Calculated properties

nickel oxide NiO (Fm-3m, #225), at a pressure of 10 GPa
functional: rigid-ion Morse (force field)
remark: without LO-TO splitting
highest-frequency Γ mode without LO–TO splitting: 409 1/cm
experiment: NiO (Fm-3m): highest zone-centre phonon = 399 cm⁻¹ (at room temperature, by infrared reflectivity, on a single crystal)

ordered TiSi0.75Ge0.25 (P2/m, #10)
functional: GGA-PBEsol
remark: without LO-TO splitting
highest-frequency Γ mode without LO–TO splitting: 390 1/cm

Li2CuSb (F-43m), +2% biaxial strain in the (001) plane
functional: revPBE
remark: without LO-TO splitting
highest-frequency Γ mode without LO–TO splitting: 338 1/cm

ordered Si0.5Ge0.5 (P-3m1, #164), (11-20) in-plane biaxial strain of +2.4%
functional: GFN1-xTB (tight binding)
remark: without LO-TO splitting
highest-frequency Γ mode without LO–TO splitting: 419 1/cm
experiment: Si0.5Ge0.5 (diamond-type random alloy, Fd-3m): highest zone-centre phonon = 490 cm⁻¹ (film, 300 K, Raman scattering)

bismuth ruthenium iron oxide Bi2RuFeO6 (R3, #146)
functional: MACE-MPA-0 (machine-learned potential)
remark: without LO-TO splitting
highest-frequency Γ mode without LO–TO splitting: 394 1/cm

ordered Hf0.25Zr0.75O2 (Pmm2, #25), (100) in-plane biaxial strain of -1.6%
functional: GGA-PBE
remark: without LO-TO splitting
highest-frequency Γ mode without LO–TO splitting: 684 1/cm

Pd3Mn3AsP2 (P-6, #174)
functional: PET-OMat-S (machine-learned potential)
remark: without LO-TO splitting
highest-frequency Γ mode without LO–TO splitting: 319 1/cm

ZrSiS (P4/nmm, #129), +1.6% strain along [100], no Poisson relaxation
functional: GGA-PBE
remark: without LO-TO splitting
highest-frequency Γ mode without LO–TO splitting: 326 1/cm
experiment: unstrained ZrSiS (tetragonal PbFCl-type, P4/nmm): highest zone-centre phonon = 347 cm⁻¹ (single crystal, 300 K, Raman spectroscopy)

ordered GeZr0.5Ti0.5O3 (Amm2, #38)
functional: GGA-PBE
remark: without LO-TO splitting
highest-frequency Γ mode without LO–TO splitting: 712 1/cm

ordered In0.5Ga0.5S (R3m, #160)
functional: PET-MAD-S 1.6+D3(BJ) (machine-learned potential)
remark: without LO-TO splitting
highest-frequency Γ mode without LO–TO splitting: 331 1/cm

Ir2RuPtSi8 (Pmm2)
functional: PET-OMat-S (machine-learned potential)
remark: without LO-TO splitting
highest-frequency Γ mode without LO–TO splitting: 375 1/cm

half-Heusler BiPtY
functional: GGA-PBE
remark: without LO-TO splitting
highest-frequency Γ mode without LO–TO splitting: 155 1/cm

InAlSb2 (P3m1), -0.5% biaxial strain in the (0001) plane
functional: GGA-PBEsol
remark: without LO-TO splitting
highest-frequency Γ mode without LO–TO splitting: 306 1/cm

Al6PAs3Sb2 (Pmm2, #25)
functional: DFT-LDA
remark: without LO-TO splitting
highest-frequency Γ mode without LO–TO splitting: 409 1/cm

sodium beryllium antimonide NaBeSb (P63/mmc, #194), (0001) in-plane biaxial strain of -1.6%
functional: SevenNet-0+D3(BJ) (machine-learned potential)
remark: without LO-TO splitting
highest-frequency Γ mode without LO–TO splitting: 412 1/cm

rutile HfO2
functional: GGA-PBEsol
remark: without LO-TO splitting
highest-frequency Γ mode without LO–TO splitting: 799 1/cm
experiment: HfO2 (P21/c): highest zone-centre phonon = 773 cm⁻¹ (Raman scattering)

1T-SnS2, (0001) in-plane biaxial strain of -1%
functional: MACE-MPA-0+D3(BJ) (machine-learned potential)
remark: without LO-TO splitting
highest-frequency Γ mode without LO–TO splitting: 327 1/cm
experiment: unstrained SnS2 (P-3m1): highest zone-centre phonon = 339 cm⁻¹ (single crystal, room-temperature far-infrared reflectivity)

copper gallium tungsten oxide CuGaW2O8 (P2, #3)
functional: MACE-MPA-0 (machine-learned potential)
remark: without LO-TO splitting
highest-frequency Γ mode without LO–TO splitting: 783 1/cm

tin selenide SnSe, two-dimensional crystal
functional: GGA-PBE
remark: without LO-TO splitting
highest-frequency Γ mode without LO–TO splitting: 193 1/cm

titanium tantalum molybdenum silicide TiTaMoSi6 (P2, #3)
functional: PET-MAD-S 1.6 (machine-learned potential)
remark: without LO-TO splitting
highest-frequency Γ mode without LO–TO splitting: 398 1/cm

Ca4PNbS8 (C2/m, #12)
functional: PET-MAD-S 1.6 (machine-learned potential)
remark: without LO-TO splitting
highest-frequency Γ mode without LO–TO splitting: 379 1/cm

ordered Ge0.75Si0.25 (C2/m, #12)
functional: GFN1-xTB (tight binding)
remark: without LO-TO splitting
highest-frequency Γ mode without LO–TO splitting: 382 1/cm

potassium yttrium platinum antimonide KYPt2Sb2 (Pmm2, #25)
functional: PET-MAD-S 1.6 (machine-learned potential)
remark: without LO-TO splitting
highest-frequency Γ mode without LO–TO splitting: 214 1/cm

BN, two-dimensional crystal, isotropic in-plane strain of +1.5%
functional: GGA-PBE
remark: without LO-TO splitting
highest-frequency Γ mode without LO–TO splitting: 1264 1/cm